Calculated properties

* rhombohedral Ti₃S₂SeTe₃ (R3): PET-OMat-S (machine-learned potential) (remark: doubtful: it includes the strain energy of another functional's geometry) E_form -0.98 eV/atom
* monoclinic SnPtS₃Se (Cm), Sb dopant on a Se site (next to 3 Sn), 1/6 substitution: vdW-DF-cx (remark: doubtful: it includes the strain energy of another functional's geometry) energy of substitution 1.68 eV
* orthorhombic Ag₂S₃(100) (Fdd2), 15.0 Å thick: r2SCAN surface energy σ 0.49 J/m2
* orthorhombic Ca₂CdAs₂(110) (Cmc2₁), 12.4 Å thick: HSE06 theoretical band gap 1.23 eV; vs experiment: bulk Ca2CdAs2 (Cmc21): band gap = 1.0 eV (UV/vis absorption)
* orthorhombic Na₂AgI₂Cl (Immm): DD-RSH-CAM theoretical band gap 4.11 eV
* Ti4WMn5 (P4/mmm), (101) surface, 11.6 Å film: PBEsol average nearest-neighbor distance 2.493 Å, geometric slab thickness excluding atomic radii 10.93 Å, minimum interatomic distance 2.347 Å
* Bi2Fe4O9 (Pbam), S substituting for O (site 3 of 4), 1 in 18: r2SCAN (remark: not the ground state) cell spin magnetic moment 40 Bohr magnetons, maximum spin magnetic moment on a single atom 4.071 Bohr magnetons
* rhombohedral La₂CoRhO₆ (R3̄): HSE06 (remark: doubtful: the cells may be in different spin or electronic states, so their differences needn't come from the stated change) maximum spin magnetic moment on a single atom 2.630 Bohr magnetons